Computed values

At the WC level, a 2D sheet of Hf$_4$SeS$_3$Te$_4$ (remark: doubtful) shows a work function Φ of 4.75 eV.
According to PBEsol, ZrTi3S7O (Cm) has a harmonic average of the effective mass of holes over crystal directions of 1.309 m₀.
As measured, bulk LiNbO3 (R3c) has a smallest direct gap of 4.12 eV (optical absorption). At the vdW-DF2 level, the (10-11) surface of ilmenite-type LiNbO3 (R-3) (13.0 Å film) shows a calculated direct band gap of 3.611 eV.
At the PBEsol level, Ti$_4$GeSi$_7$ (C2, #5) shows an a-axis length of 4.791 Å, a lattice parameter b of 8.206 Å, a lattice constant c of 8.537 Å and an angle β between the conventional lattice vectors a and c of 90.02 degrees.
According to HSE06, Mg$_3$ZnO$_4$ (Pmm2, #25) has a calculated maximum bandgap in the neighbourhood of the Fermi energy of 3.558 eV and a calculated ε(lowest unoccupied) − ε(highest occupied) of 3.558 eV.
At the PBE level, a slab cut parallel to the (110) plane of RuNiAl$_2$ (thickness t ≈ 10 Å) shows an average DOS within approximately ±0.2 eV of the Fermi level of 0.556 states/eV per atom.
According to PBEsol, ω-Ti has an average DOS within approximately ±0.2 eV of the Fermi level of 0.968 states/eV per atom and an average band velocity magnitude at E$_F$ of 2.355 10⁵ m/s.
At the PBEsol level, Ta3AlCN3 (Pmm2) (remark: doubtful: it includes the strain energy of another functional's geometry) shows a ΔH$_f$ of -0.93 eV/atom.
According to r2SCAN, Sn substituting for In in CuPt-ordered InGaSb2 (R3m) (25% Sn) has an average DOS within approximately ±0.4 eV of the Fermi level of 0.178 states/eV per atom.
According to PBEsol, the (11-20) surface of TaNbC2 (P-6m2) (3.7 Å film) has an average DOS within approximately ±0.2 eV of the Fermi level of 0.304 states/eV per atom.
At the LDA level, a substitutional Pb impurity at the Sn site (PbSn) (12-fold site) in Ca$_3$Rh$_4$Sn$_{13}$ (Pm$\bar{3}$n, #223) (1/26 substitution) shows a substitution energy of 0.07 eV.
According to PBE, the (110) surface of zinc-blende AlP (F-43m) (11.7 Å film) has an ionization energy of 5.72 eV.
According to SevenNet-0 (machine-learned potential), CoSnO3 (R-3) has a volume of 11.8 Å³/atom.
According to PBE0, Al2GaPSb2 (I-4m2) has a calculated E$_{gap}$ of 1.78 eV.
At the PBEsol level, Co substituting for Pt in IrPt (Pmmn) (1 in 16) shows a substitution energy of -0.11 eV.
According to GFN1-xTB (tight binding), a substitutional Ga impurity at the Si site (GaSi) (site 2 of 6) in Si$_6$C$_5$Ge (Cm, #8) (doped with 8.33% gallium) has an average DOS within approximately ±0.4 eV of the Fermi level of 0.065 states/eV per atom.
At the PBE level, the (110) surface of RhPt (P4/mmm, #123) (thickness t = 5.8 Å) (remark: doubtful: it includes the strain energy of another functional's geometry) shows a surface formation energy of 2.13 J/m².
Experiment gives CdCO3 (R-3c) a = 4.92, c = 16.296 Å (X-ray powder diffraction) and a density of 5.024 g/cm³ (otavite, from X-ray cell). According to PBE, otavite (CdCO$_3$) (R$\bar{3}$c, #167) has an a-axis length of 5.013 Å, a lattice constant c of 16.63 Å, a density of 4.746 g/cm3, a mean distance to the closest neighbouring atom of 1.507 Å and an average distance between Cd and its 6 nearest neighbours of 2.339 Å.
Measurements on Te (P3121) find a volume of 34.00 Å³/atom (diffraction). At the PBEsol+D3(BJ) level, Te (C2, #5) shows a volume of 29.9 Å³/atom.
At the revTPSS level, a substitutional Sb impurity at the Ge site (SbGe) in MgGe$_2$Br$_6$ (P$\bar{3}$m1, #164) (1/8 substitution) (remark: doubtful: it includes the strain energy of another functional's geometry) shows a substitution energy of 1.73 eV.
According to SCAN, the (11$\bar{2}$0) surface of In$_3$Ga$_2$As$_3$Sb$_2$ (R3m, #160) (thickness t = 8.8 Å) has a CBM depth below vacuum of 4.05 eV.
At the PBEsol level, PdNi (P$\bar{6}$m2, #187) shows an average DOS within approximately ±0.4 eV of the Fermi level of 1.643 states/eV per atom, a spin polarization near the Fermi level of -61.75 % and a highest spin moment of any atom of 0.762 Bohr magnetons.
According to r2SCAN, a substitutional Cd impurity at the Al site (CdAl) (next to 10 Al and 2 Ni) in NiAl$_3$ (Cmmm, #65) (1/24 substitution) has an average DOS within approximately ±0.4 eV of the Fermi level of 0.411 states/eV per atom.
At the rev-vdW-DF2 level, the (100) surface of Pt2Mo-type VNi$_2$ (Immm, #71) (thickness t = 6.2 Å) shows a work function Φ of 4.65 eV.